Simulation summary

Crystal; Symmetry; experiment; Functional; Remark; Result
Na₄MgF₆; R3̄c; -; DFT-HSE06; -; calculated Eg (direct) 8.62 eV
Gd₂Ge₂O₇; P1; -; DFT-HSE06; -; "calculated Eg (direct) 5.21 eV; calculated band gap including spin-orbit coupling 5.21 eV"
NaGaGe2O6; C2/c; -; DFT-HSE06; -; calculated Eg (direct) 5.07 eV
AlGeO₃; P3̄1m; -; DFT-HSE06; -; calculated Eg (direct) 5.13 eV
Sr3AlSb3; Cmce; band gap 0.7 eV; DFT-HSE06; -; "calculated Eg (direct) 1.03 eV; calculated band gap including spin-orbit coupling 0.83 eV"
La₃ScO₆; Ia3̄; -; DFT-r2SCAN; -; calculated Eg (direct) 3.16 eV
zinc-blende InAs; F4̄3m; band gap 0.36 eV (sphalerite, at Γ), band gap 0.35 eV (zincblende, 300 K); DFT-HSE06; -; "calculated Eg (direct) 0.35 eV; calculated band gap including spin-orbit coupling 0.22 eV"
PrO(NO₃); Pcca; -; DFT-HSE06; 4f levels left out; calculated Eg (direct) 4.53 eV
Ca4Zr3TiO12; P-1; -; DFT-HSE06; -; "calculated Eg (direct) 4.62 eV; calculated band gap including spin-orbit coupling 4.61 eV; density 4.51 g/cm³; energy relative to the most stable decomposition products 13 meV/atom"
KCuZrTe3; P21/m; -; DFT-HSE06; -; "calculated Eg (direct) 0.53 eV; calculated band gap including spin-orbit coupling 0.27 eV"
Mg₂Si₂SbP₃; C2; -; DFT-HSE06; -; "calculated Eg (direct) 1.60 eV; calculated band gap including spin-orbit coupling 1.57 eV; density 2.92 g/cm³; energy relative to the most stable decomposition products 62 meV/atom"
β-VTeO₄; -; -; DFT-HSE06; -; "calculated Eg (direct) 3.67 eV; density 4.73 g/cm³; energy relative to the most stable decomposition products -24 meV/atom"
Ag₂HgGeTe₄; I4̄; -; DFT-HSE06; -; "calculated Eg (direct) 0.51 eV; calculated band gap including spin-orbit coupling 0.24 eV"
RbVN₂; I4̄2d; -; DFT-HSE06; -; calculated Eg (direct) 1.54 eV
HgPt2S3; R-3m; -; DFT-HSE06; -; "calculated Eg (direct) 0.91 eV; calculated band gap including spin-orbit coupling 0.00 eV"
NbV₃O₁₀; P4̄m2; -; DFT-HSE06; -; calculated Eg (direct) 2.61 eV
YAg₃Te₃; R3̄; -; DFT-HSE06; -; "calculated Eg (direct) 1.78 eV; calculated band gap including spin-orbit coupling 1.48 eV"
Rb₂PbO₂; P1̄; -; DFT-HSE06; -; calculated Eg (direct) 2.70 eV
K6CdO4; P63mc; -; DFT-HSE06; -; calculated Eg (direct) 3.12 eV
Gd₂SiO₅; Pnma; Gd2SiO5 (monoclinic, P21/c): band gap 5.95 eV (single crystal); DFT-HSE06; -; calculated Eg (direct) 6.14 eV
InGaS₃; Cmc2₁; InGaS3 (P61): band gap 2.73 eV (imaging spectroscopic ellipsometry); DFT-HSE06; -; "calculated Eg (direct) 2.91 eV; calculated band gap including spin-orbit coupling 2.76 eV"
beta-Ca₂SiO₄; -; -; DFT-HSE06; -; calculated Eg (direct) 6.65 eV
Be₂Ge₂AsP₃; C2; -; DFT-HSE06; -; calculated Eg (direct) 1.81 eV
calcite-type GaBO₃; R3̄c; -; DFT-HSE06; -; "calculated Eg (direct) 6.24 eV; calculated band gap including spin-orbit coupling 6.24 eV; density 4.98 g/cm³; energy relative to the most stable decomposition products -8 meV/atom"
BiAsSe₃; Pnma; -; DFT-HSE06; -; "calculated Eg (direct) 0.96 eV; calculated band gap including spin-orbit coupling 0.77 eV"
Mg3Si4O10F2; P-1; -; DFT-HSE06; -; calculated Eg (direct) 7.33 eV
AgBiW₂O₈; C2/m; -; DFT-HSE06; -; calculated Eg (direct) 3.99 eV
CrThSbO₆; P3̄1c; -; r²SCAN+U; -; "calculated Eg (direct) 3.76 eV; calculated band gap including spin-orbit coupling 3.70 eV"
CaSn2P2; P63/mmc; -; DFT-HSE06; -; calculated Eg (direct) 1.62 eV
CuIn2AsTe2; I-4m2; -; DFT-HSE06; -; "calculated Eg (direct) 0.57 eV; calculated band gap including spin-orbit coupling 0.37 eV"
CaTeO₃; P2₁; -; DFT-HSE06; -; "calculated Eg (direct) 4.14 eV; calculated band gap including spin-orbit coupling 4.14 eV"
TlNbOI4; C2; -; DFT-HSE06; -; "calculated Eg (direct) 1.26 eV; calculated band gap including spin-orbit coupling 0.78 eV"